First-principles data

With HSE06 hybrid DFT, we obtain for Ba₂ZrTe₂Se₂ (Pbam) a calculated smallest valence-to-conduction band separation at the same k-point of 1.27 eV.
Calculations on K₂CuVSe₂S₂ (Fdd2) with HSE06 hybrid DFT yield a calculated smallest valence-to-conduction band separation at the same k-point of 2.27 eV.
Calculations on Sr₈Bi₄OF₂ (I4/mmm) with HSE06 hybrid DFT yield a calculated smallest valence-to-conduction band separation at the same k-point of 1.44 eV.
Calculations on germanium dibromide (Cmcm) with HSE06 hybrid DFT yield a calculated smallest valence-to-conduction band separation at the same k-point of 1.86 eV and a bandgap calculated with spin–orbit coupling (SOC) of 1.83 eV.
Calculations on SrZn₂N₂ (P3̄m1) with HSE06 hybrid DFT yield a calculated smallest valence-to-conduction band separation at the same k-point of 1.65 eV, a crystallographic density D_x of 6.09 g/cc and an energy relative to competing phases of 14 meV atom⁻¹. Experiment gives SrZn2N2 (P-3m1) a band gap of 1.6 eV (powder).
Calculations on Si11As4 (P-3m1) with HSE06 hybrid DFT yield a calculated smallest valence-to-conduction band separation at the same k-point of 1.70 eV.
With HSE06 hybrid DFT, we obtain for Rb₄Li₆Mg₅H₇F₁₃ (Pmmm) a calculated smallest valence-to-conduction band separation at the same k-point of 6.52 eV and a bandgap calculated with spin–orbit coupling (SOC) of 6.52 eV.
With HSE06 hybrid DFT, we obtain for Mg₂SnS₄ (Cmmm) a calculated smallest valence-to-conduction band separation at the same k-point of 2.24 eV. In the lab, Mg2SnS4 (orthorhombic, Pnma) shows a band gap of 2.05 eV (approximate).
Calculations on Pt₃SnO₈ (P2₁/c) with r²SCANh yield a calculated smallest valence-to-conduction band separation at the same k-point of 1.78 eV, a crystallographic density D_x of 10.52 g/cc and an energy relative to competing phases of 9 meV atom⁻¹.
Calculations on Dy₂WO₆ (C2/c) with HSE06 hybrid DFT (remark: 4f levels left out) yield a calculated smallest valence-to-conduction band separation at the same k-point of 4.10 eV.
Calculations on IrGeP (Pmn21) with HSE06 hybrid DFT yield a calculated smallest valence-to-conduction band separation at the same k-point of 1.09 eV, a crystallographic density D_x of 10.44 g/cc and an energy relative to competing phases of 10 meV atom⁻¹.
With HSE06 hybrid DFT, we obtain for rutile GeO2 (P42/mnm) a calculated smallest valence-to-conduction band separation at the same k-point of 3.74 eV and a bandgap calculated with spin–orbit coupling (SOC) of 3.74 eV. As measured, it has a band gap of 4.6 eV (rutile, single crystal, spectroscopic ellipsometry) and a band gap of 4.68 eV (rutile).
Calculations on lead iodide (P6₃/mmc) with HSE06+D3 yield a calculated smallest valence-to-conduction band separation at the same k-point of 2.88 eV, a crystallographic density D_x of 6.41 g/cc and an energy relative to competing phases of 83 meV atom⁻¹. Experiment gives PbI2 (P-3m1) a band gap of 2.4 eV. Experiment gives PbI2 (hexagonal, P-3m1) a density of 6160 kg/m³, or 6.16 g/cm³ (298 K).
With HSE06 hybrid DFT, we obtain for BaSnIr2O6 (C2/m) a calculated smallest valence-to-conduction band separation at the same k-point of 3.08 eV.
Calculations on KAgTa₂Si₄O₁₄ (Pc) with HSE06 hybrid DFT yield a calculated smallest valence-to-conduction band separation at the same k-point of 5.47 eV and a bandgap calculated with spin–orbit coupling (SOC) of 5.44 eV.
Calculations on lead metatantalate (R3̄m) with r²SCANh yield a calculated smallest valence-to-conduction band separation at the same k-point of 4.52 eV, a bandgap calculated with spin–orbit coupling (SOC) of 4.28 eV, a crystallographic density D_x of 9.11 g/cc and an energy relative to competing phases of -3 meV atom⁻¹.